{"compound": "FeGaO3", "space_group": "Pna21", "method": "r2SCAN+U", "mean atomic volume [A^3/atom]": 9.6}
{"compound": "hexagonal lithium barium arsenide (LiBaAs)", "space_group": "P63/mmc, #194", "method": "HSE06", "heat of formation [eV per atom]": -1.13}
{"compound": "rhombohedral CsMo(CO3)2", "space_group": "R-3, #148", "method": "r2SCAN", "theoretical smallest direct gap [eV]": 2.44}
{"compound": "monoclinic Na2Mn(SO4)F2", "space_group": "C2/c, #15", "system": "element: Na", "method": "r2SCAN", "theoretical band gap after complete Na removal [eV]": 1.34}
{"compound": "G-phase Zr6Ni16Si7", "method": "r2SCAN", "calculated density [g cm⁻³]": 7.57, "energy above the convex hull of competing phases [meV/atom]": -89, "atomization energy per atom [eV per atom]": 5.66, "density of states at the Fermi energy [per eV per atom]": 0.57}
{"compound": "monoclinic radium titanium oxide (Ra2TiO4)", "space_group": "C2/m, #12", "method": "r2SCAN", "mean atomic volume [A^3/atom]": 19.0}
{"compound": "orthorhombic yttrium zirconium copper silicide (YZr2Cu4Si4)", "space_group": "Immm, #71", "method": "PBE", "magnetization M [μB/atom]": 0.00}
{"compound": "triclinic Tl3AuTeO5", "space_group": "P-1, #2", "method": "HSE06", "theoretical smallest direct gap [eV]": 2.23}
{"compound": "rhombohedral WTeO6", "space_group": "R32, #155", "method": "r2SCAN", "mean atomic volume [A^3/atom]": 12.1}
{"compound": "tetragonal cesium mercury tin telluride (Cs2HgSnTe4)", "space_group": "I-42m, #121", "method": "r2SCAN+rVV10", "bulk elastic modulus [GPa]": 19}
{"compound": "tetragonal scandium manganese cobalt antimonide (Sc3Mn2Co4Sb5)", "space_group": "P-4, #81", "method": "r2SCAN", "maximum magnetic moment on an individual atom [μB]": 3.96, "μ_0M_s [T]": 0.21, "absolute value of the spin polarization at EF [%]": 58, "energy of the lowest non-ferromagnetic order relative to the ferromagnetic state [meV per magnetic atom]": 13}
{"compound": "Lu3RhO6", "space_group": "R-3", "method": "r2SCAN", "theoretical VBM–CBM gap [eV]": 2.28}
{"compound": "tetragonal thallium chromium fluoride (Tl3Cr4F13)", "space_group": "I4/mmm, #139", "method": "r2SCAN", "maximum magnetic moment on an individual atom [μB]": 3.06, "μ_0M_s [T]": 0.00, "energy of the lowest non-ferromagnetic order relative to the ferromagnetic state [meV per magnetic atom]": -17}
{"compound": "NiTiF6", "space_group": "R-3", "method": "r2SCAN", "mean atomic volume [A^3/atom]": 12.5}
{"compound": "vacancy-ordered double perovskite cesium hafnium iodide", "method": "vdW-DF-cx", "magnetization M [μB/atom]": 0.00}
{"compound": "orthorhombic scandium gold carbide (Sc3Au4C)", "space_group": "Immm, #71", "method": "r2SCAN", "calculated density [g cm⁻³]": 10.95, "energy above the convex hull of competing phases [meV/atom]": 229, "atomization energy per atom [eV per atom]": 4.75, "density of states at the Fermi energy [per eV per atom]": 0.32}
{"compound": "monoclinic rubidium gadolinium palladium oxide (Rb2Gd4Pd2O9)", "space_group": "C2/m, #12", "method": "r2SCAN", "mean atomic volume [A^3/atom]": 15.5}
{"compound": "Li5Ca2Zr3N7", "space_group": "R3m", "method": "r2SCAN", "mean atomic volume [A^3/atom]": 11.6}
{"compound": "cadmium chromium selenide spinel", "lab value": "saturation magnetisation = 0.448 T (spinel, 4.2 K)", "method": "r2SCAN+rVV10", "maximum magnetic moment on an individual atom [μB]": 2.94, "μ_0M_s [T]": 0.45}
{"compound": "orthorhombic yttrium tantalum boride (YTa4B4)", "space_group": "Immm, #71", "method": "PBE", "mean atomic volume [A^3/atom]": 13.3}
{"compound": "monoclinic thallium vanadium sulfide (TlV5S8)", "space_group": "C2/m, #12", "lab value": "TlV5S8 (C2): volume = 17.02 Å³/atom (diffraction)", "method": "PBEsol", "mean atomic volume [A^3/atom]": 15.8}
{"compound": "zircon-type ScAsO4", "space_group": "I41/amd", "method": "HSE06", "theoretical VBM–CBM gap [eV]": 6.00}
{"compound": "monoclinic manganese titanium vanadium oxide (Mn2TiVO6)", "space_group": "Pc, #7", "method": "r2SCAN", "mean atomic volume [A^3/atom]": 10.0}
{"compound": "hexagonal Mg-Pt compound Mg2Pt", "space_group": "P-62m, #189", "method": "r2SCAN", "calculated density [g cm⁻³]": 7.47, "atomization energy per atom [eV per atom]": 3.74, "density of states at the Fermi energy [per eV per atom]": 0.266}
{"compound": "tetragonal Fe-Ni-Al compound Fe4NiAl8", "space_group": "I-42m, #121", "method": "r2SCAN", "magnetization M [μB/atom]": 0.00}
{"compound": "ZnMnS2", "space_group": "Pmc21", "method": "r2SCAN", "calculated density [g cm⁻³]": 3.73, "energy above the convex hull of competing phases [meV/atom]": 11, "atomization energy per atom [eV per atom]": 3.69}
{"compound": "orthorhombic B5C2N5", "space_group": "Amm2, #38", "method": "r2SCANh", "magnetization M [μB/atom]": 0.00}
{"compound": "yttrium hafnate pyrochlore", "method": "r2SCAN", "theoretical VBM–CBM gap [eV]": 3.76}
{"compound": "orthorhombic sodium lanthanum sulfide (NaLaS2)", "space_group": "Cmmm, #65", "method": "HSE06", "theoretical VBM–CBM gap [eV]": 2.63}
{"compound": "hexagonal NaSiBO4", "space_group": "P63, #173", "method": "r2SCAN", "calculated density [g cm⁻³]": 2.89, "energy above the convex hull of competing phases [meV/atom]": 17, "atomization energy per atom [eV per atom]": 6.04}
{"compound": "Li3GdCl6", "space_group": "C2/m", "method": "r2SCAN+rVV10", "remark": "the magnetic order is undecided", "maximum magnetic moment on an individual atom [μB]": 6.94, "μ_0M_s [T]": 0.38, "energy of the lowest non-ferromagnetic order relative to the ferromagnetic state [meV per magnetic atom]": 0.0}
{"compound": "orthorhombic cesium silver bromide (CsAgBr2)", "space_group": "Cmcm, #63", "lab value": "volume = 33.86 Å³/atom (diffraction)", "method": "r2SCAN+rVV10", "mean atomic volume [A^3/atom]": 33.0}